Computed values

HfMoN₂ (P-3m1), under biaxial strain of -1.5% in the (0001) plane by PET-OMat-S (machine-learned potential) -> energy difference ΔE with respect to the unstrained lattice 5.110 meV/atom, average of the two in-plane principal stresses (tension taken as positive) -5.068 GPa
Sc₃InN₄ (R-3m), under biaxial strain of +1.6% in the (0001) plane by PET-MAD-S 1.6 (machine-learned potential) -> mean atomic volume 11.9 Å³ per atom
MgZnO2 (R3m), +2.4% biaxial strain in the (0001) plane by DFT (PBEsol) (remark: without LO-TO splitting) -> top zone-centre optical mode 526 cm^-1
CaCd₂Sb₂ (P-3m1) by DFT (PBEsol) -> mean atomic volume 27.7 Å³ per atom [lab value: volume 28.44 Å³/atom (diffraction)]
Cs₂TlBiI₆ (Fm-3m) by HSE06@PBE -> computed minimum direct band gap 1.778 eV
GeAs₂STe₃ (Imm2), under 2 GPa by DFT-LDA -> mean atomic volume 24.8 Å³ per atom
TiPtS₄ (P2/m) by DFT (PBE) (remark: doubtful: the gap is so narrow that the bands may be inverted) -> me* 0.38 m_e
c-hafnia by DFT (PBE) -> mean atomic volume 11.0 Å³ per atom [lab value: volume 11.15 Å³/atom (diffraction)]
rubidium graphite (P6/mmm), under biaxial strain of +3% in the (0001) plane, other dimensions fixed by DFT (PBE) -> density of electronic states g(E) within roughly 0.2 eV on either side of the Fermi level 0.252 states/eV per atom, energy difference ΔE with respect to the unstrained lattice 46.00 meV/atom, average of the two in-plane principal stresses (tension taken as positive) 16.54 GPa
B2 RuAl (Pm-3m) by PET-MAD-S 1.6 (machine-learned potential) (remark: without LO-TO splitting) -> top zone-centre optical mode 320 cm^-1
HfCoIr₂Si₄ (Pm), under biaxial strain of +3% in the (001) plane by PET-MAD-S 1.6 (machine-learned potential) -> mean atomic volume 14.7 Å³ per atom
ScCu₂GaO₄ (C2/m) by WC -> me* 0.47 m_e
NbW (Pm-3m) by DFT (PBE) -> bulk modulus B 240 GPa
AgFeC₂O₆ (R-3), uniaxial strain ∥ [0001]: -3%, transverse dimensions constant by DFT (PBE) (remark: not the ground state) -> net spin moment 0.50 μB per atom
Sb4GaVO10 (Cm), -1.6% biaxial strain in the (001) plane by PET-OMat-S (machine-learned potential) -> mean atomic volume 15.0 Å³ per atom
WSnSe₄ (P-6m2), under biaxial strain of +2.4% in the (0001) plane by rev-vdW-DF2 (remark: doubtful) -> energy difference ΔE with respect to the unstrained lattice 9.713 meV/atom
FeAlO₃ (R-3) by PBE+U -> formation energy from the elements -2.54 eV atom⁻¹
KAgCl2 (P-3m1) by DFT (PBEsol) -> formation energy from the elements -1.16 eV atom⁻¹
LiPtIn₂ (Fm-3m) by DFT (PBEsol) (remark: without LO-TO splitting) -> top zone-centre optical mode 306 cm^-1
HfZrO4 (P-4m2), -0.75% biaxial strain in the (001) plane by TPSS -> computed E_gap 4.46 eV
MgMnBr₄, isolated sheet by HSE03 -> largest atomic spin magnetic moment 4.529 Bohr magnetons
Ba₂MnHgS₄ (P4/mmm) by revPBE -> computed E_gap 0.00 eV
IrCoGeSi (P2₁), under biaxial strain of -3% in the (001) plane by DFT (PBE) -> unit-cell parameter a 4.566 angstrom, lattice constant b 4.518 angstrom, c 5.060 angstrom, mass density 11.20 g/cm³, avg. NN distance rNN 2.354 angstrom, shortest Si–neighbor distance in the first coordination shell 2.340 angstrom
Cd₂HgZn₃Se₆ (P3m1) by DFT (PBEsol) (remark: doubtful: the gap is so narrow that the bands may be crossed or inverted) -> computed minimum direct band gap 0.131 eV